| compound | space group | system | functional | result | measured |
|---|---|---|---|---|---|
| scheelite-type ZrSiO4 | - | at 16 GPa | MS-PBEl | strong-absorption onset (α = 10 μm⁻¹) 5.029 eV; 589 nm reflectivity 12.49 %; n at 589 nm 2.093; 589 nm extinction coefficient 0.000; n at 193 nm 2.708; 193 nm extinction coefficient 0.432 | ZrSiO4 (zircon) at ambient pressure: refractive index = 1.923 (at 589 nm, 293 K, birefringent crystal) |
| zinc blende SrO | - | - | rigid-ion Morse (force field) | volume 23.2 A^3/atom | SrO (Fm-3m): volume = 17.01 Å³/atom (diffraction) |
| Mg4SSe2Te | C2, no. 5 | - | HSE06 | calculated density 3.196 g/cc; average distance from each atom to its closest neighbor 2.541 angstrom | - |
| L12 UIr3 | - | - | LDA | density of states within about 0.2 eV of the Fermi energy 0.923 states/eV per atom; average vF 2.702 10⁵ m/s; arithmetic mean of the Voigt and Reuss shear moduli 139.9 GPa; Hill Young's modulus EH 365.3 GPa; elastic constant C11 483.4 GPa; elastic constant C12 228.9 GPa | - |